Computed values

Within HSE06, La<sub>24</sub>Al<sub>7</sub>SbO<sub>48</sub> (Cm, monoclinic) is found to have a mass per unit volume of 5.84 g/cc and an energy above the convex hull of competing phases of 36 meV/atom.

Bi2O2Se (I4/mmm) was studied in r²SCAN+D4, where its mass per unit volume equals 9.55 g/cc and its energy above the convex hull of competing phases equals -61 meV/atom.

Ca3Ni8In4 (P63mc) was studied in r²SCAN+rVV10, where its mass per unit volume equals 6.87 g/cc, its energy above the convex hull of competing phases equals 10 meV/atom, its cohesive energy equals 4.03 eV atom⁻¹ and its density of states at the Fermi level equals 0.64 per eV per atom.

Within r²SCAN+rVV10, Sr<sub>2</sub>Ga<sub>2</sub>O<sub>5</sub> (Pbca, orthorhombic) is found to have a mass per unit volume of 5.27 g/cc, an energy above the convex hull of competing phases of -10 meV/atom and a cohesive energy of 5.34 eV atom⁻¹.

tetragonal Hg4TeSeS2 (I-4) was studied in r²SCAN+rVV10, where its mass per unit volume equals 7.80 g/cc, its energy above the convex hull of competing phases equals 39 meV/atom, its cohesive energy equals 1.96 eV atom⁻¹ and its density of states at the Fermi level equals 0.01 per eV per atom.

trigonal SnRe2O8 (P-3m1) was studied in r2SCAN, where its mass per unit volume equals 5.51 g/cc, its energy above the convex hull of competing phases equals 152 meV/atom and its cohesive energy equals 5.38 eV atom⁻¹.

Tl<sub>3</sub>AgTe<sub>2</sub> (P2<sub>1</sub>/c, monoclinic) was studied in r²SCAN+rVV10, where its mass per unit volume equals 8.80 g/cc, its energy above the convex hull of competing phases equals -2 meV/atom and its cohesive energy equals 2.81 eV atom⁻¹.

C-type lanthanum oxide was studied in r2SCAN, where its mass per unit volume equals 5.87 g/cc and its cohesive energy equals 6.96 eV atom⁻¹. In the lab, it shows a density of 5.898 g/cm³ (cubic). In the lab, La2O3 (P-3m1) shows a cohesive energy of 7.03 eV per atom (with the zero-point motion left in, extrapolated to 0 K, from enthalpies of formation and atomisation).